{"formula": "Cd2TeSe", "sg": "P-4m2, No. 115", "case": "ε_biax = -4.5% in the (001) plane, all other strains zero", "xc": "DFT-HSE06", "theoretical direct band gap [eV]": 1.407}
{"formula": "NaAgO", "sg": "I4/mmm, No. 139", "case": "initial symmetry I-4m2", "xc": "DFT-PBE", "theoretical direct band gap [eV]": 1.394}
{"formula": "Cd2Ga2O5", "sg": "P-3m1, No. 164", "case": "4 GPa", "xc": "GW (G₀W₀@PBE)", "theoretical direct band gap [eV]": 1.694}
{"formula": "spinel zinc rhodium oxide", "xc": "DFT-PBE", "theoretical direct band gap [eV]": 0.867, "experiment": "band gap = 2.1 eV (normal spinel, approximate value, ligand-field gap)"}
{"formula": "tungstenite (tungsten disulfide)", "sg": "P63/mmc, No. 194", "xc": "PBE0@PBE", "theoretical direct band gap [eV]": 2.958, "experiment": "smallest direct gap = 1.98 eV (300 K, A exciton transition energy, exciton binding not added)"}
{"formula": "Tl4Cl7", "sg": "R-3m, No. 166", "case": "4 GPa", "xc": "PBE0", "theoretical direct band gap [eV]": 3.447}
{"formula": "Tl2SnCl6 (thallium hexachlorostannate)", "sg": "Fm-3m, No. 225", "case": "(110) biaxial strain, ε = -0.8%", "xc": "DFT-PBE", "theoretical direct band gap [eV]": 2.426}
{"formula": "melilite-type Ba2ZnGe2O7", "xc": "DFT (LDA)", "theoretical direct band gap [eV]": 3.261}
{"formula": "Si (silicon)", "sg": "C2/m, No. 12", "xc": "DFT (LDA)", "theoretical direct band gap [eV]": 0.453, "experiment": "Si (Fd-3m): smallest direct gap = 3.4 eV (300 K)"}
{"formula": "Cd3ZnO4", "sg": "P-43m, No. 215", "xc": "B3LYP", "theoretical direct band gap [eV]": 1.548, "experiment": "Cd3ZnO4 (alloy, Fm-3m): optical gap = 2.8 eV"}
{"formula": "Na2Te (sodium telluride)", "sg": "P63/mmc, No. 194", "xc": "GW (G₀W₀@PBE)", "theoretical direct band gap [eV]": 2.053}
{"formula": "SnF2 (stannous fluoride)", "sg": "Fm-3m, No. 225", "case": "in the PbF2 lattice", "xc": "GW (G₀W₀@PBE)", "theoretical direct band gap [eV]": 5.185}
{"formula": "trigonal selenium", "xc": "DFT-r2SCAN", "theoretical direct band gap [eV]": 0.730, "experiment": "smallest direct gap = 1.95 eV (at an unstated temperature)"}
{"formula": "InAlPSb", "sg": "Pmm2", "case": "-1.5% biaxial strain in the (010) plane", "xc": "WC", "remark": "doubtful: the gap is so narrow that the bands may be crossed or inverted", "theoretical direct band gap [eV]": 0.112}
{"formula": "Sc2InGaO6", "sg": "P-3m1, No. 164", "case": "ε_biax = +2% in the (0001) plane, all other strains zero", "xc": "DFT (LDA)", "theoretical direct band gap [eV]": 1.981}
{"formula": "GeSiO4", "sg": "C2, No. 5", "case": "(001) biaxial strain, ε = -3.6%", "xc": "HSE06@PBE", "theoretical direct band gap [eV]": 6.192}
{"formula": "rock-salt CsF", "sg": "Fm-3m", "case": "+2% biaxial strain in the (001) plane", "xc": "HSE06@PBE", "theoretical direct band gap [eV]": 7.606}
{"formula": "Ge2SSe", "sg": "Pm, No. 6", "case": "(001) biaxial strain, ε = +1%", "xc": "HSE06@PBE", "theoretical direct band gap [eV]": 1.753, "experiment": "unstrained Ge2SSe (alloy, Pnma): smallest direct gap = 1.38 eV (polarised absorption and photoreflectance)"}
{"formula": "WMo3S8", "sg": "Pmm2", "xc": "DFT (LDA)", "theoretical direct band gap [eV]": 1.415}
{"formula": "zinc-blende BP", "sg": "F-43m", "case": "-1.5% uniaxial strain along [111], other dimensions held", "xc": "DFT-PBEsol", "theoretical direct band gap [eV]": 3.225, "experiment": "BP (F-43m): smallest direct gap = 4.25 eV (film, photo- and electroreflectance)"}
{"formula": "Cu2GaAlO4", "sg": "P-3m1, No. 164", "xc": "GW (G₀W₀@PBE)", "theoretical direct band gap [eV]": 3.475}
{"formula": "InAlN2", "sg": "P-6m2, No. 187", "case": "16 GPa", "xc": "GW (G₀W₀@PBE)", "theoretical direct band gap [eV]": 2.831, "experiment": "Al0.5In0.5N (alloy, wurtzite, P63mc): optical gap = 2.56 eV (film, sputtered on sapphire, degenerate n-type 10^20-10^21 cm-3, Burstein-Moss shifted)"}
{"formula": "SnGeBi2Te5", "sg": "Cm, No. 8", "case": "uniaxial [100] strain of +2.4%", "xc": "optB88-vdW", "remark": "doubtful: the gap is so narrow that the bands may be crossed or inverted", "theoretical direct band gap [eV]": 0.161}
{"formula": "Zn2SeTe", "sg": "Pm", "case": "-2.25% biaxial strain in the (001) plane", "xc": "DFT-PBE", "theoretical direct band gap [eV]": 1.176, "experiment": "unstrained ZnSe0.5Te0.5 (alloy, F-43m): band gap = 2.3 eV"}
{"formula": "MgZn3Se4", "sg": "P3m1, No. 156", "case": "in the MgZn3S4 lattice", "xc": "HSE06@PBE", "theoretical direct band gap [eV]": 3.023}
{"formula": "HfO2 (hafnium oxide)", "sg": "P3121, No. 152", "xc": "DFT-PBE", "theoretical direct band gap [eV]": 4.614, "experiment": "HfO2 (monoclinic, P21/c): smallest direct gap = 5.61 eV (powder, 300 K, diffuse reflectance)"}
{"formula": "monoclinic indium monoselenide", "sg": "C2/m, No. 12", "xc": "r2SCAN+rVV10", "theoretical direct band gap [eV]": 1.598, "experiment": "InSe (layered): smallest direct gap = 1.42 eV (optical)"}
{"formula": "KBSi2O6", "sg": "P212121", "xc": "HSE03", "theoretical direct band gap [eV]": 7.119}
{"formula": "Sc2GaY2N5", "sg": "I4/mmm", "case": "+1% uniaxial strain along [100]", "xc": "LAK", "theoretical direct band gap [eV]": 0.917}
{"formula": "InBN2", "sg": "R3m", "xc": "SCAN", "theoretical direct band gap [eV]": 1.123}
{"formula": "ZrCl4 (zirconium tetrachloride)", "sg": "P2/c, No. 13", "xc": "DFT (LDA)", "theoretical direct band gap [eV]": 3.456}
{"formula": "HfSi5C6", "sg": "P3m1, No. 156", "xc": "DFT-HSE06", "theoretical direct band gap [eV]": 1.955}